Simulation summary

Q: What does PET-OMat-S (machine-learned potential) give for cubic perovskite KNbO3 (constrained to the AgNbO3 lattice) (remark: without LO-TO splitting)?
A: The highest zone-center phonon is 487 cm⁻¹.
When unstrained KNbO3 (cubic, Pm-3m) is measured, the highest zone-centre phonon is 826 cm⁻¹ (710 K, LO3 mode, IR reflectance).

Q: What does MACE-MPA-0 (machine-learned potential) give for ordered CdS0.5Se0.5 (space group #115) (+3% biaxial strain parallel to (110), zero out-of-plane strain)?
A: The energy relative to the unstrained cell is 13.84 meV/atom and the mean in-plane stress, positive in tension is 2.465 GPa.

Q: What does PBE0@PBE give for Cd3Mg3S5Te (space group #156) ([0001]–[1-100] shear strain: +2.25%)?
A: The computed band gap is 1.69 eV.

Q: What does DFT-PBEsol give for HfCr2N3 (space group #139)?
A: The volume is 9.8 Å³ per atom.

Q: What does DFT-PBE give for YScN2 (space group P4/mmm) (+3.6% shear strain between [001] and [110]) (remark: without LO-TO splitting)?
A: The highest zone-center phonon is 512 cm⁻¹.

Q: What does r²SCAN+rVV10 give for MnAg2Sn (space group #225)?
A: The formation energy is 0.06 eV per atom.

Q: What does DFT-PBE give for Mo6FeCo6 (space group #166)?
A: The volume is 12.7 Å³ per atom.

Task: estimate the DFT-PBEsol result for AlSb (space group F-43m).
Answer: mean electronic relative permittivity 11.85
When AlSb (F-43m) is measured, the electronic permittivity is 10.24.

Task: estimate the WC result for Hf2CoNi3Si4 (space group #21).
Answer: magnetic moment 0.08 μB per atom

Task: estimate the MACE-MPA-0 (machine-learned potential) result for SnPbGe2 (space group R3m).
Answer: volume 30.3 Å³ per atom

Task: estimate the PET-OMAD-S (machine-learned potential) result for TiMoSeS (space group P3m1) (+1.5% uniaxial strain along [11-20]).
Answer: volume 15.1 Å³ per atom

Q: What does DFT-PBEsol give for YScAlN3 (space group #44) (uniaxial [001] strain of +2.4%)?
A: The hole mass (harmonic mean over directions) is 0.389 m_e, the energy relative to the unstrained cell is 7.073 meV/atom and the uniaxial stress, positive in tension is 8.224 GPa.

Q: What does SevenNet-0 (machine-learned potential) give for BeNiO2 (space group #156)?
A: The volume is 9.2 Å³ per atom.

Task: estimate the DFT-PBEsol result for PbFCl-type SrFCl.
Answer: hole mass (harmonic mean over directions) 1.436 m_e

Q: What does PBE0@PBE give for hexagonal GeSb4Te7 (space group P-3m1) (+2% biaxial strain in the (0001) plane, other dimensions held) (remark: doubtful: the step to a band edge, which was taken from another method's bands, may not hold here)?
A: The computed smallest direct gap is 0.735 eV.

Task: estimate the PET-OMAD-S (machine-learned potential) result for ordered Sr1.5Ca1.5AuZn0.5Hg0.5 (space group #38) ((001) plane strained biaxially by -2.4%).
Answer: energy relative to the unstrained cell 5.541 meV/atom and mean in-plane stress, positive in tension -1.229 GPa